Computed values

We ran RPBE on hexagonal RbPb2PBr2 (space group P-6m2, hexagonal) and found that its volume is 35.5 Å³/atom.
When tetragonal Cd2SnMgO4 (space group P4mm, tetragonal) is calculated with HSE03, the calculated band gap is 0.85 eV.
We ran HSE06@PBE on tetragonal MgZnSi2As4 (space group I-4, tetragonal) (-3.6% uniaxial strain along [110], other dimensions held) and found that its calculated smallest direct gap is 1.707 eV.
When orthorhombic Ta2NbN3 (space group Imm2, orthorhombic) is calculated with PBEsol, the longest distance from N to its first shell of neighbours is 2.225 Å.
When orthorhombic Ba2ScTaO6 (space group Pmm2, orthorhombic) is calculated with B3LYP, the calculated band gap is 2.98 eV. Experiment gives Ba2ScTaO6 (Fm-3m) a band gap of 4.66 eV (powder, diffuse reflectance).
We ran HSE06@PBE on orthorhombic ZnSiN2 (space group Pna2_1, orthorhombic) and found that its calculated smallest direct gap is 4.975 eV.
When an ultrathin sheet of ScSbTe3 is calculated with PBE (remark: doubtful), the ionization energy is 4.58 eV.
When tetragonal Sn (space group P4_32_12, tetragonal) is calculated with PBEsol, the density is 6.672 g/cm³, the mean distance to the nearest neighbour is 2.860 Å, the lattice constant a is 6.739 Å, the lattice constant c is 7.806 Å and the shortest distance from Sn to another atom is 2.860 Å. As measured, Sn (A5, I41/amd) has a density of 7.3 g/cm³ (298 K).
We ran HSE06@PBE on a sheet of WMoTe4 (+1.5% uniaxial strain in its plane, at right angles to a shortest lattice vector, other dimensions held) and found that its calculated smallest direct gap is 1.604 eV.
We ran PET-OMat-S (machine-learned potential) on hexagonal LaIr3GeSi (space group P-6m2, hexagonal) and found that its energy relative to the P6/mmm order is 14.05 meV/atom.
When orthorhombic BaSrSnTiO6 (space group Pmmm, orthorhombic) (+1.5% uniaxial strain along [001]) is calculated with PBEsol, the mean electron mass is 0.40 m_e.
We ran PBEsol on orthorhombic SiGe (space group Imm2, orthorhombic) and found that its volume is 21.5 Å³/atom.